Simulation summary

formula & space group & system & theory & result & observed \\
\hline
Sc$_2$Ga$_3$N$_5$ & No. 186 & - & r2SCAN & energy of formation -1.14 eV/atom & - \\
MgB$_3$N$_3$Se & No. 2 & - & HSE06 & theoretical least direct gap 3.96 eV & - \\
LiZnGaN$_2$ & No. 186 & - & r2SCAN & shear modulus 72 GPa; Young's modulus 174 GPa & - \\
Bi$_2$FeTe$_5$ & No. 12 & - & r2SCAN+rVV10 & largest atomic moment 3.20 μB; magnetisation 0.00 T; size of the spin polarisation at Fermi level 0.00 %; lead of parallel spins over the best other order -170 meV per magnetic atom & - \\
YAu3P2 & P-3m1 & - & r2SCAN+rVV10 & density 10.94 g/cm³; energy above competing phases 213 meV/atom; cohesive energy 4.27 eV/atom; states at Fermi level 0.36 per eV per atom & - \\
BiPa2S6 & C2/m & (201) surface & r2SCAN+rVV10 & work function 5.01 eV & - \\
VMo$_3$N$_4$ & No. 186 & - & r2SCAN & density 8.36 g/cm³; energy above competing phases 69 meV/atom; cohesive energy 5.77 eV/atom; states at Fermi level 0.43 per eV per atom & - \\
CuFeCrO$_3$ & No. 147 & - & r2SCAN+U & volume 10.3 Å³/atom & - \\
MnGeS$_3$ & No. 20 & - & r2SCAN & theoretical least direct gap 2.43 eV & - \\
PbMnZrO$_5$ & No. 148 & - & PET-OMat, harmonic, on a structure that the potential relaxed and DFT didn't & lowest optical phonon at Γ (negative if imaginary) by a learned potential 37 cm⁻¹; highest phonon at Γ without the LO shift by a learned potential 784 cm⁻¹; lowest phonon among the waves that double the cell (negative if imaginary) by a learned potential 23 cm⁻¹; most imaginary phonon (negative, or 0 if there is none) by a learned potential 0 cm⁻¹; top of the phonon spectrum by a learned potential 784 cm⁻¹; mean phonon frequency by a learned potential 313 cm⁻¹ & - \\
CaNbO2N & Pmc21 & - & DD-r2SCANH with spin-orbit coupling & theoretical band gap 3.12 eV & CaNbO2N (alloy, Pnma): band gap = 2.16 eV (diffuse reflectance) \\
NiBe3O & P-4m2 & - & r2SCAN & density 4.12 g/cm³; cohesive energy 4.88 eV/atom; states at Fermi level 0.246 per eV per atom & - \\